Formula & Symmetry & System & Functional & Remark & Calculated energy band gap [eV] & expt. \\
\hline
cubic WO$_3$ & Pm$\bar{3}$m & (001)-plane biaxial strain: +1% & rSCAN & - & 0.86 & unstrained WO3 (γ, monoclinic I): band gap = 2.6 eV (298 K) \\
orthorhombic SiS2 & Ibam & - & GW (G0W0@PBEsol) & - & 4.31 & - \\
pyrite-type SiP2 & Pa-3 & - & revTPSS & - & 0.00 & SiP2 (phase not stated): band gap = 2.0 eV \\
trigonal ordered Cd$_{0.5}$Zn$_{0.5}$S$_{0.5}$Se$_{0.5}$ & P3m1 & (0001)-plane biaxial strain: +1.5% & TASK & - & 2.33 & Cd0.5Zn0.5S0.5Se0.5 (wurtzite, P63mc): band gap = 2.45 eV (film, 300 K, optical transmission) \\
monoclinic NbTaCN & Cm & P = 1.5 GPa & PBE & - & 0.00 & - \\
trigonal Ge$_2$SbAsTe$_5$ & P3m1 & - & HSEsol & doubtful: the step to a band edge, which was taken from another method's bands, may not hold here & 0.36 & - \\
monoclinic WNbS$_3$Te & Pm & (001)-plane biaxial strain: +1% & r²SCAN+rVV10 & - & 0.00 & - \\
monoclinic WTaHfC$_3$ & C2/c & - & revTPSS & - & 0.00 & - \\